DFT results

Li4NbSnF12 [C2/m] by r2SCAN => avg. distance from Sn to its 6 NNs 1.987 Å, avg. distance from Nb to its 6 NNs 1.991 Å
(010)-oriented RbO2F2 surface [C2/m], 6.6 Å thin film by PBEsol => DOS within ~0.2 eV of EF 0.374 states/eV per atom
Ta3MoSi2C6 [P3m1], neutral Ta vacancy (V(Ta)) (site 1 of 3), calculated in a cell of 48 atoms by r2SCAN => DOS within ~0.4 eV of EF 0.379 states/eV per atom
MgScRhZn [F-43m], (110) surface, 6.8 Å film by PBEsol => DOS within ~0.2 eV of EF 0.753 states/eV per atom
ferroelectric LiNbO3, substitutional Pd on the Li site (Pd(Li)), 1/14 substitution by r2SCAN+rVV10 => substitution energy E_sub 5.43 eV
HfPdCu [P4/mmm] by MACE-MPA-0 (machine-learned potential) => G_VRH 59.53 GPa, isotropic Young's modulus in the Voigt–Reuss–Hill (VRH) scheme 156.6 GPa, C11 182.7 GPa, C12 133.1 GPa, C13 96.24 GPa, C33 258.2 GPa
(110)-oriented NbWMo2 surface [F-43m], 6.7 Å thin film by HSE06 => electron work function 4.74 eV
Ti4CuGaN2 [P-6m2], Co substituting for Cu, 1 in 4 by optB86b-vdW => DOS within ~0.4 eV of EF 0.614 states/eV per atom
(11-20)-oriented CrRu3 surface [P-6m2], 4.0 Å thin film by r2SCAN => electron work function 4.35 eV
Ge7Si6C3 [R3m] by r2SCAN => DOS within ~0.4 eV of EF 0.120 states/eV per atom
(10-10)-oriented Zr3PtPd2Al3 surface [P-62m], 11.9 Å thin film by r2SCAN+SOC => specific surface energy 1.97 J/m²
In3PAsSb [Pm], neutral P-on-As antisite (site 2 of 2), 24-atom cell, from the pure elements by LDA (remark: doubtful: it includes the strain energy of another functional's geometry) => formation energy 0.15 eV
(100)-oriented KNaCdSnS4 surface [I-4], 13.9 Å thin film by r2SCAN+rVV10 => CBM depth below vacuum 3.98 eV
SrSnS2 [Pmc2_1], substitutional P on the S site (P(S)) (next to 4 Sn and 2 Sr), 1/16 substitution by HSE06 (remark: doubtful: it includes the strain energy of another functional's geometry) => substitution energy E_sub 1.77 eV
CaGaAl2, (001) film, about 11 Å thick (on the ordered crystal's own axes) by PBEsol => electron work function 3.82 eV
(10-10)-oriented Hf2Zr3N4 surface [P-3m1], 8.3 Å thin film by BEEF-vdW => electron work function 3.79 eV
LaYAuSi3 [Fmmm], neutral Si antisite on the Au site (Si(Au)), supercell size: 24 atoms, reference: pure elements by HSE06 (remark: doubtful: it includes the strain energy of another functional's geometry) => formation energy 1.49 eV
LaRh6Ge4 [P-6m2], substitutional Si on the Ge site (Si(Ge)) (9-fold site), 25% Si substitution by PBEsol => DOS within ~0.4 eV of EF 0.391 states/eV per atom
IrNi3CuAl5 [P4mm], neutral Al antisite on the Ni site (Al(Ni)) (next to 8 Al), supercell size: 40 atoms, reference: pure elements by OFR2 (remark: doubtful: it includes the strain energy of another functional's geometry) => formation energy 1.61 eV
LiGaS2 [I-42d] by WC => θD from the mean sound velocity 325.1 K
(101)-oriented Rh4Pt5Zn surface [P4/mmm], 10.8 Å thin film by PBEsol => DOS within ~0.2 eV of EF 1.527 states/eV per atom
ordered InP0.125As0.75Sb0.125 [Cm], substitutional Ti on the In site (Ti(In)) (site 8 of 8), 1/16 substitution by r2SCAN+rVV10 => total spin magnetic moment of the cell 0.926 μ_B, maximum atom-resolved spin moment 0.782 μ_B
MnGa [R-3m], Re substituting for Mn (site 1 of 3), 1 in 13 by r2SCAN (remark: doubtful) => a 12.79 Å, unit-cell edge length c 8.013 Å, average nearest-neighbor distance at the 12-coordinate dopant site 2.622 Å, ΔV/V (per-atom volumes) 2.146 %
YSc3Al2N6 [Pm] by PBEsol => E_f -1.65 eV atom⁻¹
LiF [Fm-3m] by r2SCAN => calculated electronic band gap 10.66 eV [experimental value: band gap = 14.2 eV]
ordered Ba0.25Sr0.5Ca0.25Te [P2/m], substitutional Bi on the Te site (Bi(Te)) (next to 2 Ba, 1 Ca and 3 Sr), 1/16 substitution by HSE06 (remark: doubtful: it includes the strain energy of another functional's geometry) => substitution energy E_sub 3.01 eV
K3InBr4 [I4/mmm] by r2SCAN+rVV10 => volume 35.1 Å³ per atom
TiMoSe4 [C2/m], atomically thin sheet, layer count 1 by rev-vdW-DF2 (remark: doubtful: it includes the strain energy of another functional's geometry) => E_f -0.69 eV atom⁻¹
SrAs2Se3S [P1] by PBEsol => G_VRH 7.17 GPa, isotropic Young's modulus in the Voigt–Reuss–Hill (VRH) scheme 19.37 GPa, maximum zone-centre vibrational frequency of the computational cell 364.4 cm^-1, E_mix (ref. SrAs2S4 and SrAs2Se4, both P1) -11.08 meV atom⁻¹, polycrystalline Poisson's ratio ν (Hill average) 0.351, longitudinal acoustic velocity (polycrystalline average) 2.662 km/s
Hf6ZrC3N4 [C2/m], neutral C vacancy (V(C)) (site 2 of 2), supercell size: 42 atoms, reference: pure elements by MACE-MPA-0 (machine-learned potential) => formation energy 1.76 eV
(100)-oriented BaCrO4 surface [Pnma], 9.0 Å thin film by HSEsol => VBM depth below vacuum 6.75 eV
BaGa4O7 [Pmn2_1], substitutional Pb on the Ga site (Pb(Ga)) (site 2 of 2), 1/16 substitution by r2SCAN => a 13.36 Å, b lattice parameter 5.218 Å, unit-cell edge length c 5.017 Å, average nearest-neighbor distance at the 4-coordinate dopant site 2.208 Å, ΔV/V (per-atom volumes) 2.166 %